{"compound": "YbAgGe", "space_group": "P-62m", "observed": "ordered moment 1.62 μB (for Yb, neutron diffraction)", "method": "r²SCAN+D3", "spin magnetic moment of Yb [μ_B]": 0.37}